First-principles data

CuGaSSe(11-20) surface (P3m1, trigonal), 7.7-Å-thick slab by r²SCAN+rVV10 => calculated lowest direct bandgap 0.956 eV [experiment: bulk CuGaSSe (I-42d): band gap 2.08 eV (experimental value quoted from Samanta)]
Ta4NbMoC6 (Cm) by LDA => density of states N(E) averaged over approximately EF ± 0.4 eV 0.341 states/eV per atom
BaNi2As2 (C2/m, monoclinic) by PBE => lattice parameter along the a axis 12.45 angstrom, unit-cell parameter b 4.169 angstrom, c 4.182 angstrom, D_calc 6.553 g/cm^3, nearest-neighbor distance averaged over all atoms 2.571 angstrom, conventional unit cell angle β 109.2 °
rock-salt ZrC(001) surface, 11.8-Å-thick slab by PBE => specific surface energy 1.60 J m-2 [experiment: ZrC (Fm-3m): mean surface energy 0.9 J/m²]
Hf3Zr2S3Se7 (P3m1, trigonal), Br_{S} (site 3 of 3), substitution level 1/9 by rVV10 => energy of substitution 0.36 eV
ordered Si0.5Sn0.375Ge0.125 (P-43m, cubic) by PET-OMAD-S (machine-learned potential) => bulk elastic modulus 61 GPa
MnCoSb4(110) surface (P2/m, monoclinic), 5.7-Å-thick slab by PBEsol => nearest-neighbor distance averaged over all atoms 2.387 angstrom, vertical distance between the film's topmost and bottommost nuclei 3.589 angstrom, minimum interatomic distance 1.942 angstrom
InGaAlP3 (Imm2), (010) surface, 4.0 Å film by PBE+D3(BJ) => CBM depth below vacuum 3.79 eV
BaSr2Sc2S6 (I4mm, tetragonal) by PBEsol => average volume per atom 25.4 Å³/atom
HP3-SiS2(110) surface, 10.0-Å-thick slab by PBE => calculated E_gap 2.43 eV
Li21Al2Ga12 (R-3, rhombohedral), dopants far apart by PBE => density of states N(E) averaged over approximately EF ± 0.4 eV 0.183 states/eV per atom
MgCdZn2S4(11-20) surface (P3m1, trigonal), 7.8-Å-thick slab by HSE06@PBE => calculated E_gap 3.52 eV